Computed values

formula; symmetry; method; result; measured
orthorhombic SrYScTe₄; Pnma; HSE06+D3; "theoretical smallest direct gap 1.05 eV; theoretical E_gap with SO coupling 0.85 eV; ρ 5.65 g/cm³; formation energy ΔEcp relative to the most competing phases 6 meV atom⁻¹"; -
orthorhombic NaCuZrS₃; Cmcm; hybrid DFT (HSE06); "theoretical smallest direct gap 1.50 eV; theoretical E_gap with SO coupling 1.47 eV; ρ 3.85 g/cm³; formation energy ΔEcp relative to the most competing phases -11 meV atom⁻¹"; band gap 1.4 eV (powder, diffuse reflectance)
tetragonal Ag₂CuPS₄; I-4; r2SCANh; "theoretical smallest direct gap 2.37 eV; theoretical E_gap with SO coupling 2.22 eV; ρ 4.56 g/cm³; formation energy ΔEcp relative to the most competing phases 8 meV atom⁻¹"; -
cubic TlF; Pm-3m; hybrid DFT (HSE06); theoretical smallest direct gap 2.72 eV; -